DFT (PBE) predicts that lithium nickel germanide (LiNiGe) (P4/nmm) (non-spin-polarized) has a volume of 15.4 Å³ per atom. r2SCAN meta-GGA predicts that KFeTi2Se4 (R-3m) has a volume of 21.2 Å³ per atom. r2SCAN meta-GGA predicts that RbLiCd3S4 (R3m) has a volume of 24.9 Å³ per atom. r2SCAN+U predicts that iron gallium oxide (FeGaO3) (R3m) has a volume of 10.5 Å³ per atom. r2SCAN meta-GGA gives the Rh-Be-Al compound RhBeAl (P-62m) a volume of 12.3 Å³ per atom. r2SCAN meta-GGA predicts that SrTl (Fd-3m) (no spin) has a volume of 34.3 Å³ per atom. Measurements on SrTl (Pm-3m) find a volume of 32.58 Å³/atom (diffraction). r2SCAN meta-GGA gives nickel tin antimonide (Ni2SnSb) (P-6m2) a volume of 17.0 Å³ per atom. r2SCAN+rVV10 predicts that TlTiF4 (C2/c) has a volume of 14.9 Å³ per atom.